Within HSEsol+SOC, RhPd2In3 [P4/mmm] is found to have a mean atomic volume of 16.6 Å3/atom. trigonal Pt₂S₃Se₃Ti [P3m1] (-4.5% isotropic strain within the (0001) plane) was studied in r²SCAN+D3(BJ), where its mean atomic volume equals 19.9 Å3/atom. monoclinic carbon dioxide [C2/c] was studied in rVV10, where its mean atomic volume equals 15.2 Å3/atom. Experiment gives CO2 (Pa-3) a volume of 14.82 Å³/atom (150 K, diffraction). Ga2TaNbO8 [Cm] was studied in r²SCAN, where its mean atomic volume equals 12.4 Å3/atom. monoclinic NiPtTe₁₀ [C2/m] was studied in r²SCAN, where its mean atomic volume equals 29.5 Å3/atom. Within rSCAN, cubic AgCl₆Rb₂Sc [Fm-3m] is found to have a mean atomic volume of 27.6 Å3/atom. Within PET-OMat-S (machine-learned potential), hexagonal zirconium monotelluride [P-6m2] (+0.8% isotropic strain within the (10-10) plane) is found to have a mean atomic volume of 24.5 Å3/atom. Experiment gives unstrained ZrTe (P-6m2) a volume of 23.68 Å³/atom (diffraction). MgTiPtIr [F-43m] was studied in r²SCAN, where its mean atomic volume equals 15.1 Å3/atom.